First-principles data

Q: What does AM05 give for LaInZnTe₂Se (No. 6)?
A: The calculated band gap is 0.73 eV.

Q: What does r2SCAN give for the (100) surface of SiSn (Pmna) (8.3 Å film, hydrogen-capped)?
A: The calculated band gap is 0.99 eV.

Task: estimate the HSE06 result for the (010) surface of ScHf2NiCu2Al3 (Amm2) (16.7 Å film).
Answer: calculated band gap 0.00 eV

Q: What does r2SCAN give for tetragonal Sc$_{5}$Sb$_{4}$S (#139)?
A: The calculated band gap is 0.00 eV.

Task: estimate the HSE06 result for orthorhombic Cu$_{2}$CdPbTe$_{4}$ (#42).
Answer: calculated band gap 0.00 eV

Q: What does optB88-vdW give for tetragonal TaNb$_{2}$Si$_{2}$ (#127)?
A: The calculated band gap is 0.00 eV.

Q: What does BEEF-vdW give for tetragonal ordered TlBr$_{0.8}$I$_{0.2}$ (#139)?
A: The calculated band gap is 1.99 eV.

Task: estimate the r2SCAN result for tetragonal SrPbO$_{2}$ (#123).
Answer: calculated band gap 0.52 eV

Q: What does PBEsol give for the tetragonal PuMn$_{2}$Si$_{2}$ (100) surface (#139) (film thickness 3.8 Å) (remark: doubtful)?
A: The calculated band gap is 0.00 eV.

Q: What does LDA give for VCr (Cmmm)?
A: The calculated band gap is 0.00 eV.

Q: What does BEEF-vdW give for the tetragonal In$_{2}$SbSe (110) surface (#123) (film thickness 11.9 Å)?
A: The calculated band gap is 0.00 eV.

Task: estimate the LDA result for the tetragonal Sc$_{2}$NiAl (110) surface (#123) (film thickness 11.3 Å).
Answer: calculated band gap 0.00 eV

Q: What does v2-sregTM give for monoclinic ordered Nb$_{2}$W$_{0.5}$Mo$_{0.5}$ (#10)?
A: The calculated band gap is 0.00 eV.

Task: estimate the r2SCAN+SOC result for the trigonal Zr$_{3}$RuZn$_{2}$ (10$\bar{1}$0) surface (#164) (film thickness 4.0 Å).
Answer: calculated band gap 0.00 eV

Q: What does HSE06 give for a (100) surface slab of PdAu$_{2}$Sn$_{6}$ (thickness ≈ 10 Å, indices referred to the ordered cell, Pb substituted for the outermost Sn)?
A: The calculated band gap is 0.00 eV.

Q: What does HSE06 give for the trigonal MgYNi$_{2}$Si$_{2}$ (10$\bar{1}$0) surface (#164) (film thickness 13.9 Å)?
A: The calculated band gap is 0.00 eV.

Task: estimate the HISS result for the monoclinic FePt$_{3}$Ga (100) surface (#15) (film thickness 8.7 Å).
Answer: calculated band gap 0.00 eV

Q: What does HSE06 give for the orthorhombic V$_{5}$Co (010) surface (#65) (film thickness 18.3 Å)?
A: The calculated band gap is 0.00 eV.

Task: estimate the HISS+SOC result for the cubic Sr$_{8}$N$_{4}$O (001) surface (#216) (film thickness 10.8 Å).
Answer: calculated band gap 0.00 eV

Task: estimate the HSE06 result for the hexagonal MnGe (10$\bar{1}$0) surface (#191) (film thickness 11.6 Å).
Answer: calculated band gap 0.00 eV
Experiment gives bulk MnGe (P213) a band gap of 0 eV (a metal, no gap).

Q: What does optB88-vdW give for the hexagonal Sc$_{3}$Rh$_{2}$PdGa$_{3}$ (10$\bar{1}$0) surface (#189) (film thickness 12.4 Å)?
A: The calculated band gap is 0.00 eV.

Q: What does HSE06 give for the tetragonal YTaAl (100) surface (#129) (film thickness 4.1 Å)?
A: The calculated band gap is 0.00 eV.

Task: estimate the BEEF-vdW result for the trigonal CaMg$_{2}$P$_{2}$O$_{8}$ (10$\bar{1}$1) surface (#147) (film thickness 7.7 Å).
Answer: calculated band gap 4.31 eV

Task: estimate the HISS+SOC result for a (101) surface slab of BaPt$_{4}$Al$_{4}$ (~8 Å thick, indexed on the ordered crystal's axes).
Answer: calculated band gap 0.00 eV

Task: estimate the r2SCAN result for orthorhombic ordered HgSe$_{0.5}$Te$_{0.5}$ (#31).
Answer: calculated band gap 0.00 eV

Task: estimate the HSE06 result for orthorhombic Ca$_{2}$MgS$_{3}$ (#71).
Answer: calculated band gap 3.66 eV

Task: estimate the HSE12 result for the rhombohedral Sr$_{4}$HgPb$_{2}$ (10$\bar{1}$1) surface (#166) (film thickness 9.6 Å).
Answer: calculated band gap 0.00 eV

Q: What does r2SCAN give for the rhombohedral ordered In$_{0.25}$Al$_{0.75}$As$_{0.75}$Sb$_{0.25}$ (11$\bar{2}$0) surface (#160) (film thickness 4.2 Å)?
A: The calculated band gap is 2.03 eV.

Task: estimate the r2SCAN+D3(BJ)-ATM result for the (11-20) surface of In5N3P2 (R3m) (3.7 Å film).
Answer: calculated band gap 1.60 eV

Q: What does PBEsol give for Ti3PN (Cmcm)?
A: The calculated band gap is 0.00 eV.

Q: What does PBEsol give for the orthorhombic ThCrS$_{3}$ (100) surface (#62) (film thickness 7.1 Å) (remark: not the ground state)?
A: The calculated band gap is 0.51 eV.

Task: estimate the DD-RSH-CAM result for monoclinic Na$_{2}$AgCl$_{3}$ (#12).
Answer: calculated band gap 5.80 eV